DFT results

## CdN₆ in C2, uniaxially strained by +1.2% along [100]
GGA-PBEsol results
average volume per atom: 14.7 Å3/atom

## FePS in P2₁/c
r2SCAN meta-GGA results
average volume per atom: 13.0 Å3/atom

## RhSn in P6₃/mmc
WC results
average volume per atom: 19.2 Å3/atom
lab value: RhSn (P213): volume 16.90 Å³/atom (diffraction)

## ordered AlP₀.₂As₀.₂Sb₀.₆ in Imm2, under 1 GPa pressure
HISS+SOC results
average volume per atom: 25.4 Å3/atom